Calculations on a slab model of the (110) surface of Pb3S2I2 (thickness: approx. 12 Å, indexing: ordered cell, substitution: Sn for outermost Pb) with r2SCAN yield an ionization energy of 5.8 eV.
With r2SCAN, we obtain for As(Si) (site 2 of 3) in orthorhombic La2Pt3NiSi4 (space group C222, no. 21) (on 1 of 12 sublattice sites) a substitution energy of 0.5 eV.
Calculations on rhombohedral MgVN2 (space group R-3m, no. 166) with r²SCAN+D3(BJ)-ATM yield a density of states within about 0.2 eV of the Fermi level of 0.217 states/eV per atom, a mean Fermi velocity of 2.111 10⁵ m/s, a spin polarisation near the Fermi level of 70.97 % and a largest spin moment on one atom of 0.894 μB.
When Cr2TeO6 (P42/mnm) is measured, the volume is 10.35 Å³/atom (diffraction). Calculations on Cr2TeO6 (space group P42/mnm) with PBEsol (remark: doubtful) yield a volume of 10 Å³ per atom.
Calculations on Si(Zr)⁰ (13-fold site) in orthorhombic Zr3Pt4Si4 (space group Immm, no. 71) (simulation box of 33 atoms) with HSE06 yield a density of states within about 0.4 eV of the Fermi level of 0.267 states/eV per atom.
Calculations on Ta(Ti) in rhombohedral TiW6 (space group R-3m, no. 166) (on 1 of 4 sublattice sites) with optB88-vdW (remark: doubtful: it includes the strain energy of another functional's geometry) yield a substitution energy of 0.2 eV.
Calculations on Lu substituting for Au in Au3Cu (space group Pm-3m) (1 in 24) with r2SCAN yield a lattice constant a of 4.030 Å, a mean distance from the doped site to its 12 nearest neighbours of 2.877 Å and a change in volume per atom of 1.335 %.
With HSE06, we obtain for Ta2O3 (space group R-3) a theoretical band gap of 1.0 eV.
With MS-B86bl, we obtain for rhombohedral VZn3Ga3 (space group R-3m, no. 166) a density of states within about 0.4 eV of the Fermi level of 0.283 states/eV per atom.
Calculations on As substituting for Se (next to 1 Bi and 2 Sb) in Bi3Sb3Se2Te7 (space group Cm) (1 in 6) with PET-OMAD-S+D3(BJ) (machine-learned potential) yield a substitution energy of 0.7 eV.
In experiments on SnS2 (CdI2 type (C6), P-3m1), the smallest direct gap is 2.88 eV (direct transition, optical absorption). Calculations on cubic SnS2 (space group Fd-3m, no. 227) with HSE06@PBE yield a theoretical smallest direct gap of 2.152 eV.
Calculations on V(N)⁰ in trigonal Zr6NO (space group P-31c, no. 163) (32-atom host supercell, chemical potentials taken from the elemental phases) with r2SCAN yield a formation energy of 4.1 eV.
Calculations on Al(Ti)⁰ (site 4 of 5) in trigonal Ti5Cu3Al2 (space group P3m1, no. 156) (40-atom host supercell, chemical potentials taken from the elemental phases) with r2SCAN yield a formation energy of -1.0 eV.
Calculations on the (11-20) surface of HfTiN2 (space group P63/mmc) (6.1 Å film) with optB88-vdW yield a work function of 3.6 eV.
With SevenNet-0 (machine-learned potential), we obtain for Ta(Zr) (site 1 of 2) in hexagonal MgZr6Sn (space group P-6m2, no. 187) (on 1 of 18 sublattice sites) a substitution energy of 0.6 eV.
Calculations on a (110)-oriented tetragonal Mg4La5Al surface (space group P4/mmm, no. 123) (t_film = 10.9 Å) with r²SCAN+SOC (remark: doubtful: it includes the strain energy of another functional's geometry) yield a surface energy of 0.8 J/m².